First-principles data

## Mn2FePd9 (P-3m1)
HISS results
density of states within about 0.4 eV of the Fermi energy: 0.420 states/eV per atom
spin polarisation of the electronic states near the Fermi level: -52.54 %
maximum local spin moment: 4.535 μ_B

## ilmenite-type ZnSnO3 (R-3)
HSE results
atomic volume: 11.5 A^3/atom

## CdHgZn4O6 (P3m1)
HLE16 results
calculated bandgap energy: 0.55 eV

## BaTa4O6 (P4/mmm)
GGA-PBEsol results
frequency of the lowest Γ-point optical mode (negative values denote imaginary frequencies): 89.08 1/cm

## Sr2CaRuO6 (I4/m)
MACE-MPA-0 (machine-learned potential) results
ΔH_f: -2.33 eV/atom

## CoPd (Pmma), (001) in-plane biaxial strain of +1.5%
SevenNet-l3i5 (machine-learned potential) results
atomic volume: 13.7 A^3/atom

## TiNb2Cd (P42/mmc)
r²SCAN results
atomic volume: 18.2 A^3/atom

## Cs2Ag2ZrSe4 (C222)
r²SCAN results
remark: doubtful
electron band mass: 0.62 m₀

## CsCl-type RuAl, (110) in-plane biaxial strain of -1.6%
r²SCAN results
calculated bandgap energy: 0.00 eV
experiment: unstrained RuAl (Pm-3m): band gap 0 eV (metallic, no gap)

## HfVCoSi2 (I-4m2), using the HfZrCoSi2 cell parameters
r²SCAN results
density of states within about 0.2 eV of the Fermi energy: 0.765 states/eV per atom
spin polarisation of the electronic states near the Fermi level: -0.81 %
maximum local spin moment: 2.563 μ_B

## C10H10F6IN2P (C2/m)
DSH+SOC results
calculated bandgap energy: 6.84 eV

## C8H6N2O2S4 (P-1), at 1.5 GPa
HSE06+D3 results
calculated lowest direct bandgap: 1.829 eV

## gamma-glycine (C2H5NO2), at 2 GPa
HSE06+D3 results
calculated lowest direct bandgap: 6.945 eV
harmonic mean of the directional hole effective masses: 4.173 m₀
experiment: C2H5NO2 (P31) at ambient pressure: optical gap 4.86 eV (UV-vis transmission)

## KYbBr3 (Pm-3m), (111) in-plane biaxial strain of +0.75%
GGA-PBEsol results
remark: 4f levels left out
E_strain: 0.329 meV per atom
average of the two in-plane principal stresses (tension taken as positive): 0.229 GPa

## BaYFe2O5 (P4/mmm)
HSE results
magnetization M: 1.00 μ_B/atom

## Ca4NiAu3 (Pmm2)
GGA-PBEsol results
ΔH_f: -0.59 eV/atom

## HfRh4Cu2Si (P4/mmm)
rMS-RPBEl results
density of states within about 0.2 eV of the Fermi energy: 0.547 states/eV per atom

## ScPt5P (P4/mmm)
GGA-PBEsol results
remark: without LO-TO splitting
highest phonon wavenumber at q = 0 (without LO–TO splitting): 355 1/cm

## Ag4HgGe2O7 (Cc)
MACE-MPA-0+D3(BJ) (machine-learned potential) results
frequency of the lowest Γ-point optical mode (negative values denote imaginary frequencies): 21.39 1/cm

## ZrReS4, atomically thin sheet
r²SCAN results
remark: doubtful
lattice parameter along the a axis: 3.318 Å

## YPd5Se (P4/mmm), -1.5% uniaxial strain parallel to [001]
HSE results
density of states within about 0.2 eV of the Fermi energy: 0.315 states/eV per atom

## Mn2FeCo (Amm2)
BEEF-vdW results
calculated bandgap energy: 0.00 eV

## Li2BaSnSTeSe2 (Cm)
MACE-MPA-0 (machine-learned potential) results
frequency of the lowest Γ-point optical mode (negative values denote imaginary frequencies): 51.75 1/cm

## C8H2F4S4 (C2/m), at 4.5 GPa
PET-MAD-S 1.6+D3(BJ) (machine-learned potential) results
atomic volume: 13.2 A^3/atom